DFT results

Task: estimate the GGA-PBE result for Ti2MnOs (Fm-3m) (at 6 GPa).
Answer: lattice parameter a 6.036 angstrom, volumetric mass density 10.30 g/cc, nearest-neighbor distance averaged over all atoms 2.614 angstrom, min. Mn–1NN distance 2.614 angstrom, longest Mn–X distance (X = first-shell neighbor) 2.614 angstrom and dilatation ΔV/V -2.703 %

Experimentally, Nb2O5 (C2/c) has a volume of 11.91 Å³/atom (diffraction).
Q: What does GGA-PBE give for Nb2O5 (Pmm2)?
A: The average volume per atom is 12.7 Å³/atom.

Q: What does PBE+D3(BJ) give for Re2SSe2Te (P3m1)?
A: The average volume per atom is 19.7 Å³/atom.

Task: estimate the GGA-PBEsol result for Si3Ge3N8 (Pm) (-2.25% biaxial strain in the (001) plane, other dimensions held).
Answer: calculated lowest direct bandgap 3.653 eV

Experiment gives PbSrO3 (Pnma) a volume of 14.54 Å³/atom (diffraction).
Q: What does LAK give for PbSrO3 (Pm-3m)?
A: The average volume per atom is 15.6 Å³/atom.

Task: estimate the GGA-PBE result for cubic HfO2 (Fm-3m).
Answer: electron effective mass 0.82 m_0

Q: What does PBE0 give for tetragonal TiPbO3?
A: The calculated bandgap is 3.94 eV.

Q: What does PET-OMAD-S (machine-learned potential) give for Hg5Se4Te (Imm2)?
A: The average volume per atom is 29.9 Å³/atom.

Task: estimate the HSE result for TaLaO4 (P2/c).
Answer: calculated bandgap 5.50 eV

Task: estimate the GGA-PBE result for IrTiSr2S6 (I4/m) (under an applied pressure of 1.5 GPa).
Answer: lattice parameter a 6.255 angstrom, unit cell dimension c 10.49 angstrom, volumetric mass density 4.918 g/cc, nearest-neighbor distance averaged over all atoms 2.499 angstrom, min. Ir–1NN distance 2.349 angstrom and longest Ir–X distance (X = first-shell neighbor) 2.508 angstrom

Task: estimate the SCAN result for CrMo5Zr2N8 (P2/m) (under an applied pressure of 3 GPa).
Answer: calculated bandgap 0.00 eV

As measured, unstrained Sr2SnO4 (Cmce) has an optical gap of 4.6 eV (roughly, at an unstated temperature, by optical absorption).
Q: What does HSE06@PBE give for Ruddlesden-Popper Sr2SnO4 (I4/mmm) (+1.2% biaxial strain in the (100) plane)?
A: The calculated bandgap is 4.36 eV.